When BN (F-43m) is measured, the highest zone-centre phonon is 1056 cm⁻¹ (zinc blende (cubic), Raman scattering). According to PET-OMat-S (machine-learned potential), c-boron nitride (remark: without LO-TO splitting) has an ω_max(Γ) of 1009 cm-1. According to GGA-PBEsol, Nb2C (niobium hemicarbide) (space group P-3m1, No. 164) (biaxially strained by -1% in the (0001) plane) (remark: without LO-TO splitting) has an ω_max(Γ) of 644 cm-1. At the GGA-PBEsol level, Mo2K3O7Cl (space group P6_3/mmc, No. 194) (remark: without LO-TO splitting) shows an ω_max(Γ) of 968 cm-1. According to LDA, IrNiSi4 (space group P4/mmm) (remark: without LO-TO splitting) has an ω_max(Γ) of 439 cm-1. According to SevenNet-0 (machine-learned potential), Pb2Cu5O6 (space group P-31m, No. 162) (remark: without LO-TO splitting) has an ω_max(Γ) of 513 cm-1. According to PBE+D3(BJ), Sn3ZnO4 (space group P4mm, No. 99) (remark: without LO-TO splitting) has an ω_max(Γ) of 544 cm-1. At the PET-OMAD-S (machine-learned potential) level, a two-dimensional crystal of MoS2 (moly disulfide) (biaxially strained in plane by -0.8%) (remark: without LO-TO splitting) shows an ω_max(Γ) of 465 cm-1. In the lab, Si0.5Ge0.5 (diamond-type random alloy, Fd-3m) shows a highest zone-centre phonon of 490 cm⁻¹ (film, 300 K, Raman scattering). According to GFN1-xTB (tight binding), 2H-Si0.5Ge0.5 (uniaxial [0001] strain of -3.6%) (remark: without LO-TO splitting) has an ω_max(Γ) of 354 cm-1. At the PET-OMat-S (machine-learned potential) level, VNbTa2Si2 (space group P3m1, No. 156) (remark: without LO-TO splitting) shows an ω_max(Γ) of 419 cm-1. According to PET-OMat-S (machine-learned potential), MnBi (manganese bismuthide) (space group P6_3/mmc, No. 194) (remark: without LO-TO splitting) has an ω_max(Γ) of 197 cm-1. According to r²SCAN, NbC (columbium carbide) (space group P6_3/mmc, No. 194) (remark: without LO-TO splitting) has an ω_max(Γ) of 672 cm-1. At the PET-OMAD-S (machine-learned potential) level, L10 CuNi (space group P4/mmm, No. 123) (biaxially strained by +4.5% in the (100) plane) (remark: without LO-TO splitting) shows an ω_max(Γ) of 240 cm-1. At the PET-MAD-S 1.6 (machine-learned potential) level, MoVSi2 (space group Pmmm, No. 47) (remark: without LO-TO splitting) shows an ω_max(Γ) of 412 cm-1. At the EAM (force field) level, Al2CuAg (space group P-6m2, No. 187) (-1.5% (0001) biaxial strain, out-of-plane dimension fixed) (remark: doubtful: it relaxed to a cell whose proportions differ from the given one's by over 8%; without LO-TO splitting) shows an ω_max(Γ) of 286 cm-1. At the PET-MAD-S 1.6 (machine-learned potential) level, W2VTa (space group Pmmm, No. 47) (remark: without LO-TO splitting) shows an ω_max(Γ) of 260 cm-1. According to GGA-PBEsol, Cu2GaAlO4 (space group P-3m1) (remark: without LO-TO splitting) has an ω_max(Γ) of 775 cm-1. According to MACE-MPA-0 (machine-learned potential), Mg4PbSeTe4 (space group R3m, No. 160) (remark: without LO-TO splitting) has an ω_max(Γ) of 262 cm-1. According to GGA-PBE, CdS2 (space group Pa-3) (on the lattice of ZnS2) (remark: without LO-TO splitting) has an ω_max(Γ) of 541 cm-1. At the r²SCAN level, AuCu3-type Sn3Th (space group Pm-3m, No. 221) (biaxially strained by -3% in the (001) plane) (remark: without LO-TO splitting) shows an ω_max(Γ) of 145 cm-1. According to CHGNet 0.3.0 (machine-learned potential), B2 ScMg (remark: without LO-TO splitting) has an ω_max(Γ) of 137 cm-1. At the PET-OMat-S (machine-learned potential) level, ZrSiC2 (space group P3m1, No. 156) (remark: without LO-TO splitting) shows an ω_max(Γ) of 810 cm-1. According to PET-OMAD-S (machine-learned potential), Mg2Cd4ZnSe7 (space group R3m) (remark: without LO-TO splitting) has an ω_max(Γ) of 306 cm-1. In experiments on LiCl (Fm-3m), the highest zone-centre phonon is 201 cm⁻¹ (film, far-infrared transmission). At the LDA level, B1 lithium chloride (biaxially strained by +2% in the (110) plane) (remark: without LO-TO splitting) shows an ω_max(Γ) of 222 cm-1. According to GGA-PBE, ordered Cd0.5Zn0.5Se (space group Pmc2_1, No. 26) (remark: without LO-TO splitting) has an ω_max(Γ) of 202 cm-1. At the GGA-PBEsol level, anti-La2O3-type Mg3Sb2 (remark: without LO-TO splitting) shows an ω_max(Γ) of 246 cm-1. At the r²SCAN level, Al2CoRu (space group P4/mmm, No. 123) (biaxially strained by -1.6% in the (001) plane) (remark: without LO-TO splitting) shows an ω_max(Γ) of 394 cm-1. Measurements on unstrained CuInSe2 (I-42d) find a highest zone-centre phonon of 212 cm⁻¹ (unpolarised far-infrared reflectivity). At the GGA-PBE level, CuInSe2 (space group P-4m2) (+2% uniaxial strain along [001]) (remark: without LO-TO splitting) shows an ω_max(Γ) of 197 cm-1. According to MACE-MPA-0 (machine-learned potential), Sc3Zn2InO8 (space group Cm) (remark: without LO-TO splitting) has an ω_max(Γ) of 640 cm-1. According to LDA, rock-salt ytterbium(II) oxide (remark: without LO-TO splitting) has an ω_max(Γ) of 327 cm-1. At the GGA-PBE level, elpasolite caesium lithium yttrium chloride (remark: without LO-TO splitting) shows an ω_max(Γ) of 266 cm-1. According to GFN1-xTB (tight binding), GaIn2N3 (space group P-3m1, No. 164) (biaxially strained by +1.5% in the (10-10) plane) (remark: without LO-TO splitting) has an ω_max(Γ) of 341 cm-1. According to GGA-PBE, Ta2Mo (space group P-3m1, No. 164) (in the NbTa2 lattice) (remark: without LO-TO splitting) has an ω_max(Γ) of 174 cm-1.